First-principles data

compound & symmetry & lab value & theory & volume [A^3/atom] \\
\hline
TaCuAl & #63 & - & GGA-PBE & 15 \\
Sr3Os2Tc2O12 & #81 & - & r²SCAN & 13 \\
CsHfF5 & #123 & - & PBE0 & 22 \\
NaBaP & #189 & volume = 28.37 Å³/atom (diffraction) & r²SCAN & 28 \\